DFT results

Compound	Space group	Case	measured	Method	Atomic volume [Å³/atom]
Hf2PbH2	P-3m1	-	-	rev-vdW-DF2	15
La3BeCl3	No. 221	-	-	r2SCAN+rVV10	29
cubic perovskite CsSnF3	-	-	CsSnF3 (P21/c): volume 22.72 Å³/atom (296 K, diffraction)	r2SCAN+rVV10	21
K2CaH4	No. 139	-	-	r2SCAN+rVV10	19
Ag2PbBr4	I4/mmm	no spin	-	DFT (r2SCAN)	29
HgZnVO4(OH)	No. 62	-	-	r2SCAN+rVV10	11
Sr3RhSi	No. 129	-	-	DFT (r2SCAN)	37
ZrNI	No. 9	-	-	r2SCAN+rVV10	24
ScMo3C3	No. 221	-	-	DFT (r2SCAN)	12
monoclinic CrS	-	-	CrS (P63/mmc): volume 14.81 Å³/atom (diffraction)	DFT (r2SCAN)	17
NbPO5	P2/m	-	NbPO5 (P4/n): volume 11.97 Å³/atom (298 K, diffraction)	DFT (r2SCAN)	15
MnSbO4	No. 109	-	-	r2SCAN+rVV10	11
MoS4	No. 148	-	-	DFT (r2SCAN)	24
Ti6IrSb	No. 200	-	-	DFT (r2SCAN)	17
LaSn	Cmcm	-	-	r2SCAN+rVV10	32
CaCu2SnSe4	No. 23	-	-	DFT (r2SCAN)	25
Ti3In	No. 221	spin-restricted	-	DFT (r2SCAN)	18
Ca2MoN3	No. 2	-	-	r2SCAN+rVV10	15
ZnBeCl4	No. 82	-	-	DFT (r2SCAN)	23
RaSrHf2O6	Cmmm	-	-	DFT (r2SCAN)	14
K2CaBeF6	No. 225	-	-	DFT (r2SCAN)	13
HfTiRe2	Fm-3m	-	-	DFT (r2SCAN)	16
Cs2TlYCl6	No. 225	-	-	r2SCAN+rVV10	35
Na2Sm3Hg2Tl2	I4/mmm	-	-	DFT (r2SCAN)	28